Simulation summary

We ran PET-OMAD-S (machine-learned potential) on Au2Hf3Nb3 (space group R32, rhombohedral) and found that its shear sound speed (polycrystalline) is 2.246 km/s and its Debye temperature from elastic constants is 282.6 K.

We ran HSE03 on HfInTiZn (space group P4mm, tetragonal) (remark: without LO-TO splitting) and found that its highest Γ-point phonon frequency is 219 1/cm.

We ran PBEsol on LiO4SbZn (space group I-4, tetragonal) and found that its incompressibility is 45 GPa.

We ran r2SCAN on MgP2Zn2 (space group P-3m1, trigonal) and found that its effective mass of electrons is 0.23 m_0.

We ran PBEsol on AsLa2Te (space group R-3m, rhombohedral) (-0.5% biaxial strain parallel to (11-20)) and found that its frequency of the lowest Γ-point optical mode (negative values denote imaginary frequencies) is 102.2 1/cm.

When Au2PdSn (space group I-4m2, tetragonal) is calculated with PBEsol, the formation energy per atom is -0.2 eV atom⁻¹.

We ran DD-r2SCANH on AsCdPSi (space group I212121, orthorhombic) (using the ZnSiAsP cell parameters) and found that its computed minimum direct band gap is 2.099 eV.

When IrMoNiW (space group Pmmm, orthorhombic) is calculated with LDA, the cell volume per atom is 14 A^3/atom.

We ran HISS on Ba4BiO10P3 (space group P1, triclinic) and found that its computed bandgap is 4.0 eV.

When C2SiTi (space group R3m, rhombohedral) (+1% biaxial strain parallel to (0001)) is calculated with r2SCAN (remark: without LO-TO splitting), the highest Γ-point phonon frequency is 819 1/cm.

When Cs2F5MoO (space group I4mm, tetragonal) is calculated with LDA+U+SOC, the net spin moment is 0.1 μB/atom.

We ran PBEsol on La2Rh (space group R-3m, rhombohedral) (-2.4% biaxial strain parallel to (0001)) and found that its DOS within ~0.2 eV of EF is 1.100 states/eV per atom, its Fermi-surface average of vF is 3.454 10⁵ m/s, its E_strained − E_unstrained is 3.951 meV atom⁻¹ and its average in-plane stress (tensile positive) is -0.819 GPa.

When MgSiO3 post-perovskite (space group Cmcm) is calculated with rigid-ion Morse (force field), the cell volume per atom is 9 A^3/atom. In experiments on MgSiO3 (Pbca), the volume is 10.43 Å³/atom (diffraction).

When delta-Al3Ni2 (-2% uniaxial deformation along [11-20]) is calculated with PBEsol, the DOS within ~0.2 eV of EF is 0.259 states/eV per atom, the E_strained − E_unstrained is 3.737 meV atom⁻¹ and the uniaxial stress (tension positive) is -4.436 GPa.

When MoS4Zr (space group Pm, monoclinic) ((001) biaxial strain, ε∥ = +3%, ε⊥ = 0) is calculated with LDA, the DOS within ~0.2 eV of EF is 0.720 states/eV per atom, the E_strained − E_unstrained is 23.48 meV atom⁻¹ and the average in-plane stress (tensile positive) is 6.394 GPa.

We ran PET-OMat-S (machine-learned potential) on NbLiCu4 (space group F-43m) (remark: without LO-TO splitting) and found that its highest Γ-point phonon frequency is 354 1/cm.

We ran PET-OMat-S (machine-learned potential) on Al5Ga2P7 (space group Imm2, orthorhombic) and found that its cell volume per atom is 21 A^3/atom.

When HfSnSe4 (space group P-3m1) (1 + 1 superlattice) is calculated with r2SCAN+D3(BJ) (remark: doubtful: two programs disagree under rVV10), the directionally averaged lattice thermal conductivity κL at room temperature is 7.295 W/m·K, the c-axis lattice thermal conductivity at room temperature is 1.282 W/m·K and the isotopically pure lattice thermal conductivity κ_pure at room temperature, averaged over x, y and z is 7.426 W/m·K.

When NaAgIn2S2Te2 (space group C2) is calculated with r2SCAN, the frequency of the lowest Γ-point optical mode (negative values denote imaginary frequencies) is 35.35 1/cm, the average high-frequency dielectric constant is 6.473 and the static refractive index n(0) averaged over directions is 2.544.

When Na2TeCl2Br4 (space group I4/m) is calculated with PBEsol, the harmonic mean of the directional hole effective masses is 1.413 m_0.

We ran HSE06 on Cd4HgSeTe4 (space group I-4m2, tetragonal) and found that its computed bandgap is 1.0 eV.

When AgCl3 (space group R-3m, rhombohedral) is calculated with GFN1-xTB (tight binding), the frequency of the lowest Γ-point optical mode (negative values denote imaginary frequencies) is 102.6 1/cm.

When AgGaMn2Te4 (space group I-42m, tetragonal) (using the AgZn2GaTe4 cell parameters) is calculated with PBEsol+DMFT, the largest long-lived d-shell local moment in the paramagnetic state is 4.773 Bohr magnetons and the largest instantaneous d-electron local moment is 4.797 Bohr magnetons.

When Al4NbRu5 (space group P4/mmm, tetragonal) is calculated with r2SCAN, the cell volume per atom is 14 A^3/atom.